## Hf₂CSi in Pmn2₁
PBEsol results
remark: without LO-TO splitting
highest zone-center phonon frequency: 583 cm⁻¹

## In4NP2As in R3m, at 6 GPa
r2SCAN results
lowest optical phonon at the zone centre (negative if imaginary): 30.88 cm⁻¹

## VMg₃O₄ in P2/c
PET-OMat-S (machine-learned potential) results
shear modulus (Hill average): 106.5 GPa
Young's modulus (Hill average): 258.2 GPa
Poisson's ratio (Hill average): 0.212
longitudinal speed of sound in a polycrystal: 8.630 km/s
transverse speed of sound in a polycrystal: 5.215 km/s
elastic Debye temperature: 797.8 K

## RbSbCl3F in P1
r2SCAN results
formation energy: -1.77 eV per atom

## Ga₂Au₃PtMg₄ in C2
rev-vdW-DF2 results
density of states within about 0.4 eV of the Fermi level: 0.331 states/eV per atom

## CuWNi₂ in P4/mmm
HSE06 results
remark: doubtful: it includes the strain energy of another functional's geometry
formation energy: 0.13 eV per atom

## Mn3Mo in Immm
r2SCAN results
remark: doubtful
volume: 14.4 Å³ per atom

## SnRuZr in P-62m
WC results
density of states within about 0.2 eV of the Fermi level: 0.565 states/eV per atom

## Sn2CN4 in Aea2, -1.2% uniaxial strain along [001]
r2SCAN results
lowest optical phonon at the zone centre (negative if imaginary): 40.46 cm⁻¹
mean electronic relative permittivity: 4.062
long-wavelength refractive index (mean over directions): 2.015

## Zr₂Ti in I4/mmm
HSE06 results
theoretical band gap: 0.00 eV

## In₂BiRbCl₆ in R3
PBEsol results
theoretical band gap: 2.64 eV

## Ti₂ZrSSe₅ in P3m1
MS-PBEl results
remark: doubtful: it includes the strain energy of another functional's geometry
formation energy: -1.23 eV per atom

## ZrBaN₂ in P4/nmm, external pressure of 8 GPa
rSCAN results
theoretical band gap: 1.36 eV
experimental value: ZrBaN2 (P4/nmm) at ambient pressure: band gap = 1.97 eV (polycrystal, optical absorption edge)

## SnNbS₂Se₂ in P-6m2
BEEF-vdW results
density of states within about 0.2 eV of the Fermi level: 0.685 states/eV per atom

## KInC2O6 in R-3, -0.8% biaxial strain in the (0001) plane
r2SCAN results
volume: 13.1 Å³ per atom

## AlPd₂La in P6₃/mmc
PBEsol results
theoretical band gap: 0.00 eV

## GdNiAs in P63/mmc, on the lattice of LaNiAs
HSE06 results
theoretical band gap: 0.00 eV

## NaLiSn2Cl6 in R3
PET-MAD-S 1.6 (machine-learned potential) results
shear modulus (Hill average): 4.85 GPa
Young's modulus (Hill average): 12.35 GPa
elastic constant C11: 20.33 GPa
elastic constant C12: 10.94 GPa
elastic constant C13: 3.50 GPa
elastic constant C33: 11.49 GPa

## Cd₂SeTe in P-4m2, ε_[001] = -2.25%, uniaxial
LDA results
theoretical smallest direct gap: 0.370 eV

## Zn6SeSTe4 in I222
HSE06 results
density: 5.891 g/cm³
mean distance to the nearest neighbour: 2.564 Å
lattice constant a: 4.256 Å
lattice constant b: 7.111 Å
lattice constant c: 18.88 Å
mean distance from the Zn site to its first shell of neighbours: 2.584 Å

## NbTaHfC₂ in Imm2, +1% biaxial strain parallel to (001)
r2SCAN+SOC results
density of states within about 0.2 eV of the Fermi level: 0.296 states/eV per atom

## AlCu₂BSe₄ in I-4
AK13 results
mean electronic relative permittivity: 7.175
long-wavelength refractive index (mean over directions): 2.679

## ZnRuZrHf in I4/mmm, lattice parameters set to HfNbRuZn values
HSE06 results
theoretical band gap: 0.00 eV

## OsKF₆ in R-3m
r2SCAN results
formation energy: -2.40 eV per atom

## PdLiNaF₆ in P312
r2SCAN results
static dielectric constant: 4.7

## B₂NP in P3m1
MN15-L results
hole mass (harmonic mean over directions): 0.298 m_e

## HfTiIr4Zn2 in P4/mmm
r2SCAN results
remark: doubtful
resistivity at 300 K: 12.9 μΩ cm

## beta-Si₃N₄ in P6₃/m
PBEsol+D3(BJ) results
remark: doubtful: it includes the strain energy of another functional's geometry
formation energy: -1.47 eV per atom
experimental value: formation enthalpy = -828 kJ/mol (powder, 298.15 K, fluorine combustion calorimetry)

## ThNa₂P₂ in P-3m1
PBEsol+D4+SOC results
volume: 23.6 Å³ per atom

## Au₅Sc in F-43m
r2SCAN results
Poisson's ratio (Hill average): 0.409
longitudinal speed of sound in a polycrystal: 3.394 km/s
transverse speed of sound in a polycrystal: 1.332 km/s
elastic Debye temperature: 169.1 K

## hexagonal Pd₂Ge in P-62m, -1% biaxial strain parallel to (0001)
r2SCAN results
lattice constant a: 6.608 Å
lattice constant c: 3.566 Å
density: 10.55 g/cm³
mean distance to the nearest neighbour: 2.514 Å
shortest distance from Pd to its first shell of neighbours: 2.459 Å
longest distance from Pd to its first shell of neighbours: 2.913 Å
experimental value: unstrained Pd2Ge (Fe2P type, P-62m): a = 6.712, c = 3.408 Å, density = 10.69 g/cm³ (X-ray density)

## PbRhZrLi in F-43m
PBEsol results
formation energy: -0.56 eV per atom